BaTiO₃ (P6₃/mmc, no. 194) by DFT (PBE) -> calculated direct gap E_g,dir 1.725 eV [experiment: BaTiO3 (tetragonal, P4mm): smallest direct gap 3.05 eV (single crystal, 298 K, from k^2 extrapolation, optical absorption edge)]
PbGeSi₄N₈ (I4̄, no. 82) by PBE0 -> calculated direct gap E_g,dir 3.993 eV
ordered Zr₀.₂₅Ti₀.₇₅O₂ (P4̄m2, no. 115) by MS2 -> calculated direct gap E_g,dir 2.650 eV
PbSiS₃ (R3c, no. 161), ε_[0001] = -2%, uniaxial by WC -> calculated direct gap E_g,dir 1.252 eV
AlB₃P₄ (P4̄3m, no. 215) by PBE0 -> calculated direct gap E_g,dir 2.326 eV
NaLiTe (P4/nmm) by r²SCANh -> calculated direct gap E_g,dir 3.451 eV
BaCdMoWO₈ (I4̄, no. 82) by hybrid DFT (HSE06) -> calculated direct gap E_g,dir 4.204 eV
ScGa₂AlO₆ (R3, no. 146), ε_[0001] = -1.2%, uniaxial by DFT (PBEsol) -> calculated direct gap E_g,dir 4.127 eV
MgZn₅O₆ (P3m1, no. 156), ε = +2% along [11̄00], all other strain components zero by HSE06@PBE -> calculated direct gap E_g,dir 2.742 eV
orthorhombic Ca₂Ge, biaxially strained by -0.5% in the (001) plane by HSE06@PBE -> calculated direct gap E_g,dir 0.806 eV
Sr2CaCl6 (I4/mmm), on the lattice of Ba2CaCl6 by HSE06@PBE -> calculated direct gap E_g,dir 5.310 eV
LaPO₄ (I4₁/amd, no. 141) by PBE0+D3(BJ)-ATM -> calculated direct gap E_g,dir 7.961 eV [experiment: LaPO4 (P21/c): band gap 8.7 eV]
AgNbN₂ (R3̄m, no. 166) by DFT (PBE) -> calculated direct gap E_g,dir 1.107 eV
Ga₂InP₃ (P3m1, no. 156) by DFT (r2SCAN) -> calculated direct gap E_g,dir 1.397 eV
SnO₂ (P4₂/nmc, no. 137), in the ZrO₂ lattice by DFT (PBEsol) -> calculated direct gap E_g,dir 1.109 eV [experiment: unstrained SnO2 (P42/mnm): band gap 3.6 eV (300 K, optical)]
Mg3HgS4 (P3m1) by DFT (PBEsol) -> calculated direct gap E_g,dir 1.249 eV
cubic GeTe (Fm3̄m, no. 225) by HSE03 -> calculated direct gap E_g,dir 0.267 eV
ordered In₀.₂₅Ga₀.₅Al₀.₂₅As (P4̄m2, no. 115), ε_[100] = -2.4%, uniaxial by GW (G0W0 from PBE) -> calculated direct gap E_g,dir 1.053 eV
Ba₃ZrTi₂O₉ (P4mm, no. 99), under an applied pressure of 20 GPa by rev-vdW-DF2 -> calculated direct gap E_g,dir 2.019 eV
La₄MgOS₆ (P6₃mc, no. 186), ε = +3% along [0001], all other strain components zero by PBE0 -> calculated direct gap E_g,dir 4.633 eV
Sr2ZrSnO6 (Fm-3m) by DFT-LDA -> calculated direct gap E_g,dir 4.052 eV
WMoS4, sheet, +1% biaxial strain in its plane by HSE06@PBE -> calculated direct gap E_g,dir 2.143 eV
CdI2-type MgI₂, biaxially strained by +2.4% in the (0001) plane by HSE06@PBE -> calculated direct gap E_g,dir 4.374 eV
RbLaS2 (R-3m), -1% biaxial strain in the (0001) plane by HSE06@PBE -> calculated direct gap E_g,dir 3.778 eV
Ga₅AlP₆ (Cm, no. 8) by PBE0@PBE -> calculated direct gap E_g,dir 3.252 eV
zinc-blende GaSb (F-43m) by PBE0 -> calculated direct gap E_g,dir 1.283 eV [experiment: band gap 0.8 eV (80 K, optical absorption edge)]
KSc₂CuO₄ (C2/m, no. 12), under an applied pressure of 8 GPa by rVV10 -> calculated direct gap E_g,dir 2.861 eV
ordered Rb₀.₅Li₀.₅PbCl₃ (P4/mmm, no. 123), under an applied pressure of 3 GPa by DFT (PBEsol) -> calculated direct gap E_g,dir 1.732 eV
PbZnSe₂ (R3m, no. 160), under an applied pressure of 4.5 GPa by vdW-DF-cx (remark: doubtful: the gap is so narrow that the bands may be crossed or inverted) -> calculated direct gap E_g,dir 1.370 eV
MoO3-II (P21/m) by mBJ -> calculated direct gap E_g,dir 3.357 eV [experiment: MoO3 (orthorhombic alpha-MoO3, Pnma): smallest direct gap 3.2 eV (nanostructure, diffuse reflectance spectroscopy)]
SrAl₂TiO₆ (P4/mmm, no. 123) by GW (G0W0 from PBE) -> calculated direct gap E_g,dir 1.688 eV
YTaO₄ (P4̄m2, no. 115), under an applied pressure of 2.5 GPa by HSE06@PBE -> calculated direct gap E_g,dir 4.822 eV [experiment: YTaO4 (C2/c) at ambient pressure: band gap 5.0 eV (transmittance)]